First-principles data

- Sm2CoMnO6 (P21/c): PBE+U cell parameter a 5.382 Å, b-axis length 5.646 Å, c-axis lattice parameter 9.365 Å, angle between the a and c axes of the conventional cell 124.9 degrees [experiment: a = 5.361, b = 5.564 Å (polycrystal, 295 K, powder XRD, on the paper's own axes)]
- orthorhombic TiFeBiPbO6 (Imm2), (100) biaxial strain, ε = -0.5%: r2SCAN cell parameter a 5.400 Å, b-axis length 5.368 Å, c-axis lattice parameter 9.126 Å, mass per unit volume 7.732 g cm⁻³, average nearest-neighbor distance 1.980 Å, minimum first-shell coordination distance d_min of Pb 2.516 Å
- T′-CuPr2O4, (001) biaxial strain, ε = +0.8%: PBE cell parameter a 4.002 Å, c-axis lattice parameter 11.87 Å, mass per unit volume 7.150 g cm⁻³, average nearest-neighbor distance 2.201 Å, minimum first-shell coordination distance d_min of Cu 2.001 Å, longest Cu–X distance (X = first-shell neighbor) 2.001 Å [experiment: unstrained CuPr2O4 (T', I4/mmm): a = 3.948 Å (single crystal)]
- rock-salt TiC (Fm-3m), at 3 GPa: r2SCAN cell parameter a 4.317 Å, mass per unit volume 4.944 g cm⁻³, average nearest-neighbor distance 2.158 Å, minimum first-shell coordination distance d_min of Ti 2.158 Å, longest Ti–X distance (X = first-shell neighbor) 2.158 Å, dilatation ΔV/V -1.119 % [experiment: TiC (Fm-3m) at ambient pressure: density = 4.9 g/cm³ (whisker); TiC (NaCl type, Fm-3m) at ambient pressure: a = 4.319 Å]
- orthorhombic TiGeO4 (Cmmm), 5 GPa: PBEsol cell parameter a 6.348 Å, b-axis length 6.375 Å, c-axis lattice parameter 2.882 Å, mass per unit volume 5.253 g cm⁻³, average nearest-neighbor distance 1.899 Å, minimum first-shell coordination distance d_min of O 1.889 Å
- alpha-AlLiO2, (0001) biaxial strain, ε = +2%: PBE cell parameter a 2.882 Å, c-axis lattice parameter 14.27 Å, mass per unit volume 3.199 g cm⁻³, average nearest-neighbor distance 2.000 Å, minimum first-shell coordination distance d_min of Al 1.950 Å, longest Al–X distance (X = first-shell neighbor) 1.950 Å [experiment: unstrained AlLiO2 (R-3m): a = 2.799, c = 14.18 Å; unstrained AlLiO2 (α, R-3m): density = 3.401 g/cm³]
- tetragonal PbFe2Ti2 (P4/mbm): PBE cell parameter a 7.085 Å, c-axis lattice parameter 3.183 Å
- tetragonal Pd8PI (P-4): PBE cell parameter a 5.305 Å, c-axis lattice parameter 5.889 Å, mass per unit volume 10.11 g cm⁻³, average nearest-neighbor distance 2.409 Å
- RuCoNiSi6 (Imm2): LDA cell parameter a 3.772 Å, b-axis length 5.501 Å, c-axis lattice parameter 11.44 Å, mass per unit volume 5.419 g cm⁻³, average nearest-neighbor distance 2.308 Å, minimum first-shell coordination distance d_min of Ni 2.315 Å
- tetragonal NiFe2B (I-4): PBEsol cell parameter a 8.402 Å, c-axis lattice parameter 4.145 Å, mass per unit volume 8.226 g cm⁻³, average nearest-neighbor distance 2.092 Å, minimum first-shell coordination distance d_min of Ni 2.063 Å, longest Ni–X distance (X = first-shell neighbor) 2.640 Å
- trigonal CrNb2Ba3O9 (P-3m1): PBE+U cell parameter a 5.798 Å, c-axis lattice parameter 7.106 Å
- CsHgAs3O6 (R3), +2% biaxial strain in the (0001) plane: r2SCAN cell parameter a 9.998 Å, c-axis lattice parameter 7.906 Å, mass per unit volume 4.763 g cm⁻³, average nearest-neighbor distance 1.906 Å, minimum first-shell coordination distance d_min of O 1.685 Å, longest O–X distance (X = first-shell neighbor) 1.824 Å
- tetragonal WNbO5 (I4mm): PBE cell parameter a 5.282 Å, c-axis lattice parameter 9.379 Å, mass per unit volume 4.528 g cm⁻³, average nearest-neighbor distance 1.886 Å
- trigonal WSeTe (P3m1), 2 GPa: PBE+D3(BJ) cell parameter a 3.340 Å, c-axis lattice parameter 6.589 Å, mass per unit volume 10.19 g cm⁻³, average nearest-neighbor distance 2.601 Å
- orthorhombic NiCoFe2 (Cmmm): PBEsol cell parameter a 5.012 Å, b-axis length 6.936 Å, c-axis lattice parameter 2.488 Å, mass per unit volume 8.804 g cm⁻³, average nearest-neighbor distance 2.475 Å
- orthorhombic PtReS2Te2 (Imm2), (100) biaxial strain, ε = -1%: PBEsol cell parameter a 6.928 Å, b-axis length 7.520 Å, c-axis lattice parameter 10.46 Å, mass per unit volume 8.538 g cm⁻³, average nearest-neighbor distance 2.455 Å, minimum first-shell coordination distance d_min of Re 2.321 Å
- trigonal NbSi5C6 (P3m1), (0001) biaxial strain, ε = -1.6%: PBEsol cell parameter a 3.066 Å, c-axis lattice parameter 15.74 Å, mass per unit volume 3.958 g cm⁻³, average nearest-neighbor distance 1.889 Å, minimum first-shell coordination distance d_min of Si 1.871 Å, longest Si–X distance (X = first-shell neighbor) 1.917 Å
- double perovskite TiLa2MgO6: PBEsol cell parameter a 5.524 Å, b-axis length 5.574 Å, c-axis lattice parameter 9.567 Å, mass per unit volume 6.151 g cm⁻³, average nearest-neighbor distance 2.052 Å, angle between the a and c axes of the conventional cell 125.2 degrees [experiment: a = 5.564 Å (powder XRD, on the paper's own axes)]
- orthorhombic Mo2NbTaP4 (Imm2), (100) biaxial strain, ε = -0.8%: PBE cell parameter a 3.304 Å, b-axis length 12.97 Å, c-axis lattice parameter 5.635 Å, mass per unit volume 8.111 g cm⁻³, average nearest-neighbor distance 2.473 Å, minimum first-shell coordination distance d_min of Mo 2.457 Å
- tetragonal TiPb9O11 (P4), (001) biaxial strain, ε = -0.75%: PBE+D3(BJ) cell parameter a 9.011 Å, c-axis lattice parameter 4.793 Å, mass per unit volume 8.913 g cm⁻³, average nearest-neighbor distance 2.204 Å, minimum first-shell coordination distance d_min of Pb 2.311 Å, longest Pb–X distance (X = first-shell neighbor) 2.423 Å
- rhombohedral Pb4S3Se (R-3m), -2.4% [0001] uniaxial strain: PBE cell parameter a 4.320 Å, c-axis lattice parameter 40.98 Å, mass per unit volume 7.552 g cm⁻³, average nearest-neighbor distance 3.013 Å, minimum first-shell coordination distance d_min of S 3.002 Å, longest S–X distance (X = first-shell neighbor) 3.005 Å
- Cu2MnGaSe4 (I-4), +1% uniaxial strain along [001]: PBEsol cell parameter a 5.499 Å, c-axis lattice parameter 11.30 Å, mass per unit volume 5.517 g cm⁻³, average nearest-neighbor distance 2.390 Å, minimum first-shell coordination distance d_min of Ga 2.429 Å, longest Ga–X distance (X = first-shell neighbor) 2.429 Å
- orthorhombic NiMgGe (Pnma): PBE cell parameter a 6.467 Å, b-axis length 4.085 Å, c-axis lattice parameter 6.951 Å [experiment: a = 6.474, b = 4.072, c = 6.943 Å (293 K, diffraction, on the paper's own axes)]
- trigonal Ga5InN6 (P3m1), (0001) biaxial strain, ε = +3%: r2SCAN cell parameter a 3.341 Å, c-axis lattice parameter 15.69 Å, mass per unit volume 5.993 g cm⁻³, average nearest-neighbor distance 1.971 Å, minimum first-shell coordination distance d_min of In 2.095 Å, longest In–X distance (X = first-shell neighbor) 2.191 Å
- monoclinic Nb3Ta3C2N4 (Cm), 7.5 GPa: PBEsol cell parameter a 12.01 Å, b-axis length 2.976 Å, c-axis lattice parameter 7.465 Å, mass per unit volume 12.03 g cm⁻³, average nearest-neighbor distance 2.172 Å, minimum first-shell coordination distance d_min of Nb 2.157 Å
- Ga2AlB2N5 (Imm2): rVV10 cell parameter a 2.930 Å, b-axis length 14.62 Å, c-axis lattice parameter 4.254 Å, mass per unit volume 4.704 g cm⁻³, average nearest-neighbor distance 1.707 Å, minimum first-shell coordination distance d_min of Ga 1.929 Å
- MgZnO2 (Pm): PBE cell parameter a 5.693 Å, b-axis length 3.301 Å, c-axis lattice parameter 10.46 Å, mass per unit volume 4.114 g cm⁻³, average nearest-neighbor distance 1.991 Å, angle between the a and c axes of the conventional cell 90.00 degrees
- PtSe2, sheet: r2SCAN cell parameter a 3.704 Å, average nearest-neighbor distance 2.512 Å, thickness between the outermost atoms 2.637 Å, minimum first-shell coordination distance d_min of Se 2.512 Å, longest Se–X distance (X = first-shell neighbor) 2.512 Å
- Ag4SeTe (Pc), at 1 GPa: r2SCAN cell parameter a 7.807 Å, b-axis length 4.402 Å, c-axis lattice parameter 8.913 Å, mass per unit volume 8.237 g cm⁻³, average nearest-neighbor distance 2.756 Å, minimum first-shell coordination distance d_min of Te 2.768 Å
- hexagonal CuNi (P-6m2): PBEsol (remark: doubtful) cell parameter a 2.474 Å, c-axis lattice parameter 20.50 Å, mass per unit volume 9.336 g cm⁻³, average nearest-neighbor distance 2.465 Å, minimum first-shell coordination distance d_min of Cu 2.474 Å, longest Cu–X distance (X = first-shell neighbor) 2.542 Å
- tetragonal Zn3MgO4 (I-42m), (001) biaxial strain, ε = +1.2%: PBEsol cell parameter a 4.608 Å, c-axis lattice parameter 8.929 Å, mass per unit volume 4.981 g cm⁻³, average nearest-neighbor distance 1.972 Å, minimum first-shell coordination distance d_min of Mg 1.969 Å, longest Mg–X distance (X = first-shell neighbor) 1.969 Å
- tetragonal Al2FeLa3O9 (P4/mmm), (001) biaxial strain, ε = +2.4%: PBEsol cell parameter a 3.863 Å, c-axis lattice parameter 11.20 Å, mass per unit volume 6.662 g cm⁻³, average nearest-neighbor distance 2.052 Å, minimum first-shell coordination distance d_min of Al 1.846 Å, longest Al–X distance (X = first-shell neighbor) 1.932 Å